Computed values

1. HgTaS2 (Pbcm), wavelength: 1016, thickness: 10: DFT (r2SCAN) minimum plasma energy over polarizations 0.94 eV, ratio of the second-largest to the largest principal plasma energy 0.52, width of the transparency window above the lowest plasmon 0.00 eV, reflectivity R(λ = 1016 nm) 45 %, negative of the ratio of the real to the imaginary part of the permittivity at 1016 nm 0.00, CIE L* 55
2. Mg6Ta2SiC (P3m1): DFT (r2SCAN) hyperbolic bandwidth 0.00 eV, chroma 4, CIE L* 90, red–green coordinate a* 1, CIELAB yellow-blue coordinate b* 4, minimum plasma energy over polarizations 2.24 eV
3. KBiTi2O6 (R3): DFT (r2SCAN) volume 12.4 A^3/atom
4. Li2Si2O5 (Pbcn): DFT (r2SCAN) shear elastic modulus 51 GPa, Young modulus 125 GPa; vs experimental value: Li2Si2O5 (Ccc2): Young's modulus = 122 GPa (polycrystal, 295 K, ultrasonic resonance); Li2Si2O5 (amorphous): shear modulus = 30 GPa
5. In2Te3S2 (Cmc21): r²SCAN+rVV10 formation energy -0.42 eV per atom
6. Li2Ti3CuBi3 (P63/mcm): r²SCAN+rVV10 volume 19.1 A^3/atom
7. BaAl3Sn (I4mm): DFT (PBEsol) volumetric mass density 4.53 g/cm³, N(E_F) 0.37 per eV per atom
8. KAg2SbS4 (I-42m): DFT (r2SCAN) electron effective mass m* 0.28 m0
9. SrGaSn (P63mc): DFT (PBE) calculated E_g 0.00 eV
10. AgBiTi2O6 (R3): DFT (r2SCAN) volume 11.9 A^3/atom
11. NiZnAs (F-43m): DFT (r2SCAN) net spin moment 0.00 μ_B/atom
12. scandium sesquiselenide (Sc2Se3) (R-3): DFT (PBEsol) net spin moment 0.00 μ_B/atom
13. ThAu2Pb (Fm-3m): linear response in r²SCAN λ 0.47
14. KAs4O6Br (P6/mmm): hybrid DFT (HSE06) calculated E_g 4.29 eV
15. LiTiIr2 (Fm-3m): DFT (r2SCAN) volume 13.5 A^3/atom
16. ThFe2Si2 (I4/mmm): DFT (r2SCAN) flat-surface solar absorptance 47 %, luminous transmittance in daylight (200 nm film) 0.0 %, reflectivity R(λ = 633 nm) 50 %, negative of the ratio of the real to the imaginary part of the permittivity at 633 nm 0.00, absolute reflectance anisotropy between polarizations at 633 nm 11 points
17. LuScAl2 (Fm-3m): anisotropic Eliashberg theory in PBEsol superconducting transition temperature from anisotropic Eliashberg theory 0.0 K
18. MgZnC (F-43m): DFT (r2SCAN) volumetric mass density 4.67 g/cm³, signed distance to the hull of all other phases (positive above) 377 meV atom⁻¹, cohesion energy 3.30 eV per atom
19. BaRuPdSb2 (I-4m2), spin-unpolarized: r²SCAN+rVV10 volumetric mass density 7.84 g/cm³, cohesion energy 4.39 eV per atom, N(E_F) 0.815 per eV per atom
20. GeB4O7 (P21212): r²SCAN+rVV10 volumetric mass density 3.41 g/cm³, signed distance to the hull of all other phases (positive above) 100 meV atom⁻¹, cohesion energy 6.39 eV per atom
21. LiWN2H3 (P-6m2): vdW-DF3-opt2 calculated E_g 1.76 eV
22. HoAgCdZn (F-43m): DFT (r2SCAN) (remark: 4f moments left out) net spin moment 0.00 μ_B/atom
23. LiLuMgN2 (P3m1): DFT (r2SCAN) volumetric mass density 6.83 g/cm³, signed distance to the hull of all other phases (positive above) 28 meV atom⁻¹, cohesion energy 4.71 eV per atom
24. brannerite-type MgV2O6 (C2/m): DD-r²SCANH calculated E_g 4.63 eV